Calculated properties

In experiments on KBiS2 (R-3m), the volume is 27.18 Å³/atom (293 K, diffraction). alpha-NaFeO2-type potassium bismuth sulfide was studied in GGA-PBE, where its average volume per atom equals 28 Å3/atom.
Within r²SCAN, La2N5TaTi [P4mm, No. 99] is found to have a ΔHf of -1.6 eV per atom.